| Crystal | Space group | System | Theory | Remark | Result | measured |
|---|---|---|---|---|---|---|
| Cu2IrHg | P4/mmm | - | optB88-vdW | - | electronic density of states near the Fermi level (within about 0.2 eV) 0.546 states/eV per atom; mean Fermi velocity ⟨vF⟩ 4.534 10⁵ m/s | - |
| AsTe2 | C2/m | +1.5% shear strain between [001] and [010] | GGA-PBEsol | - | energy relative to the unstrained structure 0.089 meV atom⁻¹; shear stress component 0.083 GPa | - |
| ordered AgZn0.5Cd0.5 | I-4m2 | - | SOGGA11 | - | electronic density of states near the Fermi level (within about 0.2 eV) 0.258 states/eV per atom; mean Fermi velocity ⟨vF⟩ 12.28 10⁵ m/s | - |
| baddeleyite-type titania | - | - | r²SCAN+D3(BJ) | - | mean atomic volume 9.6 A^3/atom | volume = 8.68 Å³/atom (diffraction) |
| NiCuTe | F-43m | -1% biaxial strain in the (001) plane | PET-OMat-S (machine-learned potential) | - | lowest zone-center optical phonon frequency (negative if imaginary) 113.2 cm⁻¹ | - |
| BAl2P2Sb | P3m1 | - | DFT-LDA | - | calculated Eg (direct) 1.441 eV | - |
| MgCdZn2Se4 | I-42m | - | PET-MAD-S 1.6+D3(BJ) (machine-learned potential) | - | mean atomic volume 24.6 A^3/atom | - |
| LuAlTa2O8 | P2/m | - | GGA-PBEsol | without LO-TO splitting | maximum zone-center phonon frequency (no LO-TO splitting) 822 cm⁻¹ | - |
| ordered PtS1.5Te0.5 | P3m1 | +3% biaxial strain in the (0001) plane | rVV10 | - | mean atomic volume 20.9 A^3/atom | - |
| YWN3 | R3c | -3% uniaxial strain along [11-20] | r²SCAN | - | mean ε_trans 1.372 % | - |
| HfSnO4 | Cmmm | -3% biaxial strain in the (001) plane | MVS | - | calculated Eg (direct) 3.603 eV | - |
| SrYZn | P4/nmm | - | DFT-LDA | - | electronic density of states near the Fermi level (within about 0.2 eV) 1.253 states/eV per atom | - |
| InAl3P3N | P3m1 | - | MACE-MPA-0 (machine-learned potential) | without LO-TO splitting | maximum zone-center phonon frequency (no LO-TO splitting) 668 cm⁻¹ | - |
| SbAsN6 | R3 | - | GGA-PBEsol | doubtful | static εr 15.9 | - |
| KSeO2Br | P21/m | - | HSE | doubtful | harmonic mean of the directional hole effective masses 0.973 m_e | - |
| KLi2SbS4 | I-42m | - | PET-OMat-S (machine-learned potential) | - | C44 13.69 GPa; maximum zone-centre vibrational frequency of the computational cell 366.9 cm⁻¹; ν_VRH 0.284; polycrystalline P-wave velocity 3.961 km/s; transverse elastic wave velocity in the polycrystal 2.175 km/s; elastic-constant Debye temperature TD 247.7 K | - |
| HfNbAl4 | F-43m | - | OFR2 | - | ΔEf -0.40 eV atom⁻¹ | - |
| CsNdO2 | R-3m | at 2 GPa | GGA-PBEsol | - | lowest zone-center optical phonon frequency (negative if imaginary) 50.87 cm⁻¹ | - |
| CGe2Pb5 | I-42m | - | PET-MAD-S 1.6 (machine-learned potential) | - | ΔEf 0.56 eV atom⁻¹ | - |
| germanium difluoride | P212121 | - | DFT-LDA | - | mean atomic volume 13.8 A^3/atom | volume = 16.73 Å³/atom (diffraction) |
| NaIrSSe | R3m | - | PET-OMAD-S (machine-learned potential) | - | G_Hill 29.49 GPa; Young's modulus E in the Hill approximation 76.82 GPa; C11 145.0 GPa; C12 49.57 GPa; C13 17.66 GPa; C33 129.2 GPa | - |
| HfBC | P63/mmc | - | r²SCAN | - | intrinsic resistivity at 300 K 22.1 micro-ohm cm | - |
| Bi2STeF2 | P3m1 | - | optB88-vdW | - | mean atomic volume 24.4 A^3/atom | - |
| HgNi | Pm-3m | -0.75% biaxial strain in the (001) plane | HISS | - | lowest zone-center optical phonon frequency (negative if imaginary) 182.5 cm⁻¹ | - |
| SrCaY4Ag4Au2 | Imm2 | - | GGA-PBEsol | - | ΔEf -0.49 eV atom⁻¹ | - |
| MgZn4S3Te2 | Imm2 | -1% uniaxial strain along [100] | GGA-PBEsol | - | mean atomic volume 23.1 A^3/atom | - |
| MoRuNiAl | F-43m | on the lattice of TiRuNiAl | rMS-RPBEl | - | electronic density of states near the Fermi level (within about 0.2 eV) 0.981 states/eV per atom; mean Fermi velocity ⟨vF⟩ 2.180 10⁵ m/s; degree of spin polarisation around EF -61.71 %; maximum local spin moment 0.589 Bohr magnetons | - |
| Ni5Au | P4/mmm | - | DFT-LDA | - | electronic density of states near the Fermi level (within about 0.2 eV) 1.619 states/eV per atom; degree of spin polarisation around EF -70.82 %; maximum local spin moment 0.572 Bohr magnetons | - |
| SrPt4Ag | F-43m | - | MS-B86bl | - | ΔEf -0.43 eV atom⁻¹ | - |
| Ga2AlB3N2As4 | Cm | - | GGA-PBEsol | - | average nearest-neighbor distance for boron atoms 1.707 Å; average nearest-neighbor distance for aluminum atoms 2.293 Å | - |
| InAl3P2Sb2 | Cm | +1.5% shear strain between [010] and [001] | revTPSS | - | calculated E_gap 0.84 eV | - |
| TiV5Al2C4 | P3m1 | - | PET-OMAD-S (machine-learned potential) | - | lowest zone-center optical phonon frequency (negative if imaginary) 79.37 cm⁻¹ | - |